When MgY₂F₈ [C2/m, no. 12] is calculated with B3LYP, the volume is 13.3 A^3/atom.
When Ca₅AsP₇ [Cm, no. 8] is calculated with r²SCAN, the softest optical mode frequency at q = 0 (negative if unstable) is 99.17 cm^-1, the mean high-frequency relative permittivity is 8.530 and the directionally averaged long-wavelength refractive index is 2.921.
We ran r2SCAN+D3(BJ) on TaMoS₃Te [P3m1, no. 156] (under biaxial strain of +1% in the (0001) plane) (remark: without LO-TO splitting) and found that its highest phonon wavenumber at q = 0 (without LO–TO splitting) is 438 cm^-1.
When niobium monotelluride [P-6m2, no. 187] is calculated with OFR2, the DOS near EF (about ±0.4 eV) is 0.675 states/eV per atom.
We ran MACE-MPA-0 (machine-learned potential) on CdZn8 [I4/mmm] and found that its C11 is 62.51 GPa, its C12 is 73.47 GPa, its C13 is 45.66 GPa, its C33 is 89.65 GPa and its C44 is -3.67 GPa.
We ran r²SCAN on In₄N₂PAs [P3m1, no. 156] (remark: without LO-TO splitting) and found that its highest phonon wavenumber at q = 0 (without LO–TO splitting) is 530 cm^-1.
When Cu2SiO3 [Cmc21] is calculated with GGA-PBEsol, the K0 is 32 GPa.
We ran HSE on YAu2Al [Fm-3m] (remark: without LO-TO splitting) and found that its highest phonon wavenumber at q = 0 (without LO–TO splitting) is 195 cm^-1.
We ran PET-OMat-S+D3(BJ) (machine-learned potential) on ceria (CeO2) [Fm-3m] (+1.5% biaxial strain in the (111) plane, other dimensions held) (remark: without LO-TO splitting) and found that its highest phonon wavenumber at q = 0 (without LO–TO splitting) is 409 cm^-1. Measurements on unstrained CeO2 (cubic fluorite, Fm-3m) find a highest zone-centre phonon of 464 cm⁻¹ (ceramic, 300 K, Raman scattering).
When AlIn₃Si₂S₂ [C2, no. 5] is calculated with LDA (remark: doubtful: it includes the strain energy of another functional's geometry), the formation energy from the elements is -0.24 eV atom⁻¹.
We ran GGA-PBEsol on LaY4Ag [P4/mmm] (remark: without LO-TO splitting) and found that its highest phonon wavenumber at q = 0 (without LO–TO splitting) is 131 cm^-1.
We ran r²SCAN on D022 niobium trialuminide [I4/mmm, no. 139] (uniaxial strain ∥ [100]: -0.5%) and found that its softest optical mode frequency at q = 0 (negative if unstable) is 175.2 cm^-1.
When K₃Tl₂InO₆ [C2/m, no. 12] is calculated with HSE, the calculated Eg (direct) is 2.552 eV.
We ran GGA-PBEsol on HgMg₃Te₃Se [R3m, no. 160] and found that its hole effective mass mh* harmonically averaged over directions is 0.282 m_0, its G_VRH is 12.61 GPa, its E_VRH is 34.04 GPa, its maximum phonon frequency at Γ (simulation cell) is 283.5 cm^-1, its mixing energy relative to HgMg₃Se₄ and HgMg₃Te₄ in the P-43m structure is 8.468 meV atom⁻¹ and its νH is 0.350.
When Ag₂GeS₃ [Cmc2₁, no. 36] is calculated with GGA-PBEsol, the volume is 21.6 A^3/atom. As measured, it has a volume of 22.06 Å³/atom (diffraction).
We ran optB86b-vdW on Zr₆AlGa₂N₃ [C2/m, no. 12] (remark: doubtful: it includes the strain energy of another functional's geometry) and found that its formation energy from the elements is -1.23 eV atom⁻¹.
When Mg₂ZnO₃ [P4/nmm, no. 129] (uniaxial strain ∥ [100]: +3%) is calculated with LDA, the calculated Eg (direct) is 3.051 eV.
We ran r²SCAN on TiPtSSe3 [Pm] (remark: doubtful: it includes the strain energy of another functional's geometry) and found that its formation energy from the elements is -0.86 eV atom⁻¹.
When Ti3S2Se4 [P3m1] (+1% biaxial strain in the (0001) plane) is calculated with optB88-vdW, the volume is 21.9 A^3/atom.
When Cd₃Hg₂Zn₂S₇ [R3m, no. 160] is calculated with r²SCAN, the average lattice thermal conductivity at 300 K is 1.399 W m-1 K-1, the lattice thermal conductivity κ⊥ (normal to c) at 300 K is 1.652 W m-1 K-1, the lattice thermal conductivity κL along c at 300 K is 0.892 W m-1 K-1 and the mean phonon thermal conductivity κph at 300 K, excluding phonon-isotope scattering is 1.415 W m-1 K-1.
We ran LDA on CsYCdBr₆ [P312, no. 149] and found that its volume is 37.4 A^3/atom.
We ran r²SCAN on Au₄Ag₂ZnCd [I4/mmm, no. 139] (uniaxial strain ∥ [110]: +1%) and found that its unit-cell edge length a is 4.210 Å, its c is 15.64 Å, its density is 14.16 g/cm3, its mean nearest-neighbour (NN) spacing is 2.852 Å, its shortest Zn–X distance (X in the first shell) is 2.833 Å and its d_max from Zn to its first coordination shell is 2.999 Å.
We ran GGA-PBEsol on MgZn₂S₂Se [Imm2, no. 44] and found that its formation energy from the elements is -0.94 eV atom⁻¹.
When Ti₂P [P-62m, no. 189] is calculated with r²SCAN, the formation energy from the elements is -1.16 eV atom⁻¹.